CdSrGe (space group Pnma); r²SCAN; calculated VBM–CBM gap 0.0 eV
ScMgRhSn (space group F-43m); HSE; calculated VBM–CBM gap 0.5 eV
Bi$_2$SnMg$_6$ (space group Immm); r2SCAN+rVV10; calculated VBM–CBM gap 0.0 eV
Y2RhPt3Ga4 (space group P-4m2); r²SCAN; calculated VBM–CBM gap 0.0 eV
CoBiSeO$_6$ (space group P-31c); HSE; calculated VBM–CBM gap 3.0 eV
Co$_7$Y$_4$Si$_6$ (space group Im-3m); r²SCAN; calculated VBM–CBM gap 0.0 eV
Tl3VSe4 (space group I-43m); HSE; calculated VBM–CBM gap 2.3 eV
Sr2PtP3 (space group Fmmm); r²SCAN; calculated VBM–CBM gap 0.0 eV
Ca5Sb2As2 (space group Cmce); HSE; calculated VBM–CBM gap 0.7 eV
W$_2$BiLiO$_8$ (space group P2/c); HSE; calculated VBM–CBM gap 3.3 eV
Mo$_2$CrSe$_4$S$_2$ (space group Pc); r2SCAN+rVV10; calculated VBM–CBM gap 0.0 eV
Ba4Bi2O (space group I4mm); GW (G0W0@r2SCAN); calculated VBM–CBM gap 1.4 eV
Mn$_2$Na$_2$OSe$_2$ (space group I4/mmm); HSE; calculated VBM–CBM gap 2.4 eV
PuSrO$_2$Cl (space group P2$_1$/m); HSE; calculated VBM–CBM gap 2.2 eV
InBrF (space group C2/m); HSE; calculated VBM–CBM gap 3.2 eV
Fe$_5$Li$_4$Sb$_3$O$_{16}$ (space group Cm); r2SCAN+U; calculated VBM–CBM gap 0.7 eV
Na2YWO4(PO4) (space group Ibca); HSE; calculated VBM–CBM gap 6.5 eV
Y$_3$N$_2$ (space group R-3m); HSE; calculated VBM–CBM gap 0.0 eV
CuPtPaSi$_2$ (space group I-4m2); HSE; calculated VBM–CBM gap 0.0 eV
SnPdLaLi (space group F-43m); HSE; calculated VBM–CBM gap 0.4 eV
ordered W$_{0.5}$Mo$_{0.5}$S$_2$ (space group Amm2); HSE; calculated VBM–CBM gap 1.5 eV [experiment: W0.5Mo0.5S2 (alloy, P63/mmc): band gap = 1.4 eV (photoluminescence at ambient conditions)]
NdLiOSe (space group P4/nmm); HSE (remark: 4f levels left out); calculated VBM–CBM gap 3.6 eV
RhFeSr$_3$O$_6$ (space group R-3c); r2SCAN+U; calculated VBM–CBM gap 1.6 eV
AgNa$_2$SbCl$_8$ (space group P2/m); HSE; calculated VBM–CBM gap 0.9 eV